Computed values

## CrI2 in Cmc21, sheet, 4 layers
PBE+D3(BJ) results
magnetization M: 1.33 μ_B/atom

## MnMgS2 in Cm, no. 8, (010)-oriented surface, d_slab = 7.3 Å
SCAN results
remark: not the ground state
magnetization M: 1.25 μ_B/atom

## NiPt in R-3m, (11-20) surface, 8.0 Å film
DFT (LDA) results
magnetization M: 0.55 μ_B/atom

## C40 vanadium disilicide in P6_222, no. 180, (0001)-oriented surface, d_slab = 6.3 Å
DFT-r2SCAN results
magnetization M: 0.36 μ_B/atom

## CuNi in C2/m, no. 12
DFT-PBEsol results
magnetization M: 0.09 μ_B/atom

## cobalt, (111) film, thickness ≈ 8 Å, Pt substituted for the outermost Co
DFT-PBE results
magnetization M: 0.96 μ_B/atom

## ZnNiMn2 in P4/mmm, no. 123
DFT-PBEsol results
magnetization M: 1.80 μ_B/atom

## Fe6As2P in P-6, no. 174
DFT-PBE results
magnetization M: 1.01 μ_B/atom

## Ni2Pt in Immm, no. 71, (001)-oriented surface, d_slab = 3.9 Å
DFT-PBEsol results
magnetization M: 0.69 μ_B/atom

## NiCo in R-3m, no. 166
optB88-vdW results
magnetization M: 1.12 μ_B/atom
lab value: NiCo (alloy, Fm-3m): saturation moment per atom 1.235 μB (magnetic induction)

## FeNi3 in Pmmn, no. 59, (100)-oriented surface, d_slab = 6.0 Å
DFT-r2SCAN results
magnetization M: 1.29 μ_B/atom

## L12 NiFe3
SCAN results
magnetization M: 2.28 μ_B/atom

## gadolinia, (0001) film, thickness: approx. 12 Å
DFT-PBEsol results
magnetization M: 2.80 μ_B/atom

## MnCdCl4 in C2/m, no. 12, sheet, 1-layer-thick film
DFT-HSE06 results
magnetization M: 0.83 μ_B/atom

## Ir2Co2C in P4/mmm, no. 123
optB88-vdW results
magnetization M: 0.73 μ_B/atom

## Ni in Fm-3m
DFT-PBE results
magnetization M: 0.64 μ_B/atom
lab value: saturation moment per atom 0.61 μB (fcc, 0 K)